First-principles data

crystal  space group  system  experiment  method  remark  bulk modulus [GPa]
ceria (CeO2)  Fm-3m, #225  -  bulk modulus 204 GPa (fluorite, 300 K)  GGA-PBE  -  172
cubic CaTiO3  -  -  CaTiO3 (Pnma): bulk modulus 180.6 GPa (X-ray diffraction in a diamond-anvil cell)  GGA-PBE  -  176
211 MAX phase Nb2AlC  -  -  bulk modulus 208 GPa (anvil cell compression)  GGA-PBEsol  -  187
MgZnO2  P3m1  -  -  MACE-MPA-0+D3(BJ) (machine-learned potential)  -  135
ordered Sn0.2Si0.8C  P3m1, #156  -  -  MACE-MPA-0 (machine-learned potential)  -  193
Cu  -  -  bulk modulus 137 GPa (fcc)  SevenNet-l3i5 (machine-learned potential)  -  155
Ti3Ge2Si  P63/mmc, #194  -  -  PET-OMAD-S (machine-learned potential)  -  115
Cs2Rb2Cl3Br  P4mm, #99  -  -  GGA-PBE  -  15
LiHg5O3F5  R3m, #160  -  -  SevenNet-0 (machine-learned potential)  -  50
Pt3S2Se4  C2/m  -  -  PET-MAD-S 1.6+D3(BJ) (machine-learned potential)  doubtful: it relaxed to a cell whose proportions differ from the given one's by over 8%  46
VNi3GeSi3  Pm  -  -  PET-OMat-S (machine-learned potential)  -  139
Ti3NbSi8  C222, #21  -  -  SevenNet-l3i5 (machine-learned potential)  -  162
Pb6CdSe7  R-3m, #166  -  -  MACE-MPA-0 (machine-learned potential)  -  45
K2TlIn  F-43m  -  -  PBE+D3(BJ)  -  16
TiAs  P63/mmc  started as P63/mmc  -  LDA  -  139
Sc3LuN  Pm-3m, #221  -  -  GGA-PBEsol  -  86
2H-Au  -  -  Au (phase not stated): bulk modulus 177.9 GPa (80 K, isothermal)  GGA-PBEsol  -  173
SiSn  Pm-3m  -  -  GFN1-xTB (tight binding)  -  159
pyrite-type SnO2  Pa-3  -  bulk modulus 246 GPa (powder, multi-anvil X-ray diffraction)  PET-OMAD-S (machine-learned potential)  -  203
Al2NP  P3m1  -  -  r²SCAN  -  122
BiSb3Se6  R3m, #160  -  -  PET-OMat-S+D3(BJ) (machine-learned potential)  -  41
tau-MnAl  -  -  -  GGA-PBE  -  132
Y2Sc2InN5  R3m, #160  -  -  PET-OMAD-S (machine-learned potential)  -  178
V  Im-3m  -  bulk modulus 163 GPa (polycrystal, ultrasonic pulse-echo)  GGA-PBEsol  -  198
Pt3N  P6322, #182  -  -  GGA-PBEsol  -  262
AgCuAl2  P-6m2, #187  -  -  PET-OMat-S (machine-learned potential)  -  99
Ga3NPAs  P3m1  -  -  PET-OMAD-S (machine-learned potential)  -  89
HfTaNbVO8  Cmm2, #35  -  -  PET-OMat-S (machine-learned potential)  -  196
TiWGe  P-62m, #189  -  -  GGA-PBEsol  -  198
ordered Hg0.5Zn0.5S  P3m1, #156  -  -  Stillinger-Weber (force field)  -  87
SnSi3CGe3  Cm  -  -  MACE-MPA-0 (machine-learned potential)  -  62
Ni  -  -  bulk modulus 177.3 GPa (soft)  GGA-PBE  -  195